First-principles data

Compound & System & Theory & Remark & Result & experiment \\
\hline
amorphous InGaZnO4 (cooled at 3 K/ps) & Ga atom (bonded to 4 O; 3.55 Å from the defect) at an O vacancy holding one H (charge -1; as H on metal; the missing O was bonded to 3 In; nearest metals In at 1.6 Å, In at 2.1 Å, In at 2.2 Å, Ga at 2.9 Å and Ga at 3.5 Å) & r2SCAN & such values missed their lab check; a learned potential made the glass; metals trap two of the electrons, and in HSE06 such forms are almost never as stable as charge +1; the sign means little, as η is near 1 & quadrupole coupling C_Q of ⁷¹Ga 21.9 MHz; field-gradient asymmetry η 0.93 & - \\
Ga-doped wurtzite Zn₀.₆₇Mg₀.₃₃O with Ga on 12.5% of cation sites and charge-compensating vacancies on 6.25% of cation sites & relaxed lattice parameters and positions (zero stress), one Zn₂₃Mg₁₆Ga₆O₄₈ SQS, no configurational averaging & HSE06 & not checked against measurements & electromechanical coupling kt² 15.7 % & - \\
aqueous half-reaction [MoOF5(OH)]²⁻ + H⁺ + e⁻ ⇌ [MoOF5]²⁻ + H2O & - & ωB97M-V/SMD//B3LYP-D4 with 12 explicit outer waters & the method's mean absolute error on like measurements is 0.19 V & standard reduction potential vs SHE 1.65 V & - \\
Cl-covered Si(111) & reaction GeH4(g) + Cl* → H* + GeH3Cl(g) (exchange with a surface group; the two bonds swap partners) at a surface Si atom, 1.15 nm² cell & HSE06-D3(BJ)//r2SCAN+rVV10 & not checked against measurements & adsorption energy before reaction (negative if bound) -0.19 eV; reaction energy (from the separated reactants to the separated products) 0.24 eV; reaction energy (from the separated reactants to the adsorbed products, before desorption) -0.08 eV; desorption energy of the gaseous product 0.33 eV & - \\
adsorbate-free α-Al₂O₃(0001) & ordered monolayer of the carboxylic acid C12H24O3 (R-COOH → RCOO* + H*, R = 11-hydroxyundecyl, H* on a surface anion), 3.41 × 10¹⁴ molecules/cm², 2 per cell & rev-vdW-DF2 & - & number of gauche bonds in the tails 0 per cell; mean number of bonds to the surface 1.5 per molecule; mean bond length from the molecule's O to the surface's Al 1.84 Å & - \\
gaseous SiBr4 & - & PBE0-D3(BJ) & - & dipole moment 0.00 D; HOMO energy -8.65 eV; computed HOMO-LUMO gap 6.90 eV; zero-point energy 13.7 kJ/mol; standard entropy at 298 K 375 J/(mol K); harmonic wavenumber of the strongest infrared band 494 cm-1 & - \\
neutral Cl atom interacting with a neutral Rh atom in vacuum & lowest of the calculated electronic states & scalar-relativistic r2SCAN & - & energy of the next electron configuration found above the lowest (1.2 Å apart) 0.60 eV; energy of the next electron configuration found above the lowest (1.3 Å apart) 0.84 eV; energy of the next electron configuration found above the lowest (1.4 Å apart) 0.87 eV; energy of the next electron configuration found above the lowest (1.5 Å apart) 0.75 eV; energy of the next electron configuration found above the lowest (1.6 Å apart) 0.56 eV; energy of the next electron configuration found above the lowest (1.8 Å apart) 0.15 eV & - \\
B2 ScZn & - & RPBE & - & lattice constant a 3.392 Å & a = 3.35 Å (diffraction) \\
gaseous Pt(OH) & name: hydroxoplatinum & ωB97M-V//ωB97X-D3(BJ) & - & Pt 5d share of the extra electron's orbital in the relaxed anion 71 %; O 2p share of the extra electron's orbital in the relaxed anion 15 %; Pt 6s share of the extra electron's orbital in the relaxed anion 11 %; root-mean-square radius of the extra electron's orbital in the relaxed anion 1.4 Å & - \\
bare (101̄0) face of AlN & surface Al atom (bonded to 3 N, and to Cl of the adsorbate; level with the adsorbate-free surface's top heavy atom; one of 2 alike) beside intact adsorbed AlCl3, coverage 1.08 × 10¹⁴ cm⁻² & HSE06 ΔSCF on r2SCAN+rVV10 geometries & its lab check passed, but had no case like this; its calibration, in a metal, may not carry over; at best metastable, as a reacted form is lower & core-level Al 2p3/2 binding energy (from the vacuum level of the adsorbate-free surface, calibrated to one measured line) 77.92 eV & - \\
amorphous SiO2 with 4.1 OH per nm² & reaction O-H* + Ru(tmm)(CO)3 → O-Ru(CO)3(tmm·H)* (Ru(tmm)(CO)3 = tricarbonyl(trimethylenemethane)ruthenium) at a full inhibitor layer of tris(dimethylamino)(methyl)silane (bound by SiMe(NMe2)3 + H* → SiC5H15N2* + C2H7N; 1.4 per nm²), less one molecule per cell,, 1.45 nm² cell, gas at 10 Pa & transition-state theory on r2SCAN+rVV10 & not checked against measurements; one patch of a glass that a learned potential made; the slab has a lower form; with estimated vibrations & Arrhenius activation energy of the reaction from the adsorbed state (250 °C) 1.00 eV; log10 of the prefactor of the reaction from the adsorbed state in s⁻¹ (250 °C) 12.3; log10 of the rate constant of the reaction from the adsorbed state in s⁻¹ (250 °C) 2.7; log10 of the reverse rate constant in s⁻¹ (250 °C) -0.7; log10 of the forward rate per site in s⁻¹, ignoring the reverse reaction (250 °C) -4.0 & - \\
electron ionization of gaseous Pt(CO)₃(PH₃) with neutral loss of Pt(CO)₂(PH₃) to leave CO⁺ and 2 free electrons & - & ωB97M-V//ωB97X-D3(BJ) & not checked against measurements & thermochemical threshold energy at 0 K 14.88 eV & - \\